Calculated properties

[PET-OMAD-S (machine-learned potential)] akimotoite (magnesium metasilicate): cell volume per atom = 8.8 Å3/atom [lab value: volume 8.75 Å³/atom (diffraction)]
[PET-MAD-S 1.6 (machine-learned potential)] Ge1 Pt2 Si1 (Pmn21, orthorhombic), ε_biax = -0.75% in the (010) plane: cell volume per atom = 15.7 Å3/atom
[PET-MAD-S 1.6 (machine-learned potential)] InAlN2 (R-3m): cell volume per atom = 10.4 Å3/atom
[r²SCAN] AlPS4 (I-4): cell volume per atom = 22.7 Å3/atom [lab value: AlPS4 (P222): volume 23.99 Å³/atom (diffraction)]
[PBEsol] C2 Ta1 V1 (P63mc, hexagonal): cell volume per atom = 12.0 Å3/atom
[PBE] nickel (Ni) (Fm-3m, cubic): cell volume per atom = 10.9 Å3/atom [lab value: volume 10.94 Å³/atom (293 K, diffraction)]
[PBE+D3(BJ)] W3MoS8 (P-6m2), -4.5% biaxial strain in the (0001) plane: cell volume per atom = 16.1 Å3/atom
[r²SCAN] La1 N1 O2 Ti1 (Pmma, orthorhombic), P = 15 GPa: cell volume per atom = 11.5 Å3/atom
[LAK] Cl3 Hg1 K1 (Pm-3m, cubic): cell volume per atom = 30.3 Å3/atom
[PBEsol+D3] zincblende magnesium oxide: cell volume per atom = 12.0 Å3/atom [lab value: MgO (Fm-3m): volume 9.34 Å³/atom (diffraction)]
[PET-OMAD-S (machine-learned potential)] Sn3C2Ge (P63mc), -1.5% biaxial strain in the (11-20) plane: cell volume per atom = 19.1 Å3/atom
[PBEsol] As2 Ga1 In4 Sb3 (Cm, monoclinic), ε_biax = -0.75% in the (100) plane: cell volume per atom = 30.5 Å3/atom
[PBE] Ga5P4As (R3m): cell volume per atom = 21.4 Å3/atom
[PET-MAD-S 1.6 (machine-learned potential)] tungsten mononitride (WN) (P63mc, hexagonal), ε_biax = -2.4% in the (0001) plane: cell volume per atom = 11.5 Å3/atom [lab value: unstrained WN (P-6m2): volume 10.23 Å³/atom (diffraction)]
[rigid-ion Morse (force field)] magnesium orthosilicate (Mg2SiO4) (Fd-3m, cubic), -2.4% uniaxial deformation along [110]: cell volume per atom = 9.6 Å3/atom [lab value: unstrained Mg2SiO4 (Fd-3m): volume 9.36 Å³/atom (diffraction)]
[PBEsol] N3 Nb1 Ta1 Ti1 (Imm2, orthorhombic): cell volume per atom = 10.2 Å3/atom
[PBEsol] skutterudite iron triantimonide: cell volume per atom = 23.1 Å3/atom
[r2SCAN+D3(BJ)] Al1 B2 N2 P1 (Cm, monoclinic): cell volume per atom = 11.2 Å3/atom
[MACE-MPA-0 (machine-learned potential)] titanium monosulfide (TiS) (P-6m2, hexagonal): cell volume per atom = 15.0 Å3/atom [lab value: TiS (R-3m): volume 14.86 Å³/atom (diffraction)]
[CHGNet 0.3.0 (machine-learned potential)] wurtzite zinc sulfide: cell volume per atom = 20.3 Å3/atom [lab value: volume 19.81 Å³/atom (diffraction)]
[PBEsol] Se1 Sn2 Te1 (P4/mmm, tetragonal), ε_biax = +2.25% in the (100) plane: cell volume per atom = 29.7 Å3/atom
[MACE-MPA-0 (machine-learned potential)] Mo1 Nb1 (Cmmm, orthorhombic), ε_biax = -2% in the (001) plane: cell volume per atom = 16.5 Å3/atom
[rigid-ion Morse (force field)] Ge1 Mg1 O4 Zn1 (Imma, orthorhombic), -1% uniaxial deformation along [100]: cell volume per atom = 10.3 Å3/atom
[PBEsol] Al1 K1 O6 Zr2 (P4/mmm, tetragonal): cell volume per atom = 13.3 Å3/atom
[MACE-MPA-0+D3(BJ) (machine-learned potential)] BiAlSb2 (P-4m2): cell volume per atom = 34.6 Å3/atom
[PBE+U] LiCr2F7 (C2/c): cell volume per atom = 11.7 Å3/atom
[PBE+U] NbCr2O6 (Aea2): cell volume per atom = 12.8 Å3/atom
[rev-vdW-DF2] HfMoN2 (P-6m2), at 5 GPa: cell volume per atom = 10.8 Å3/atom
[MEAM (force field)] Fe4 Ni3 (Immm, orthorhombic), ε_biax = -3.6% in the (001) plane: cell volume per atom = 11.1 Å3/atom
[PBE] Mg4 O5 Zn1 (R-3m, rhombohedral), ε_biax = +3% in the (10-10) plane: cell volume per atom = 10.2 Å3/atom
[MACE-MPA-0 (machine-learned potential)] BaSnO2Se (P4/mmm): cell volume per atom = 20.6 Å3/atom
[PBEsol] In2AlAsSb2 (P3m1): cell volume per atom = 30.6 Å3/atom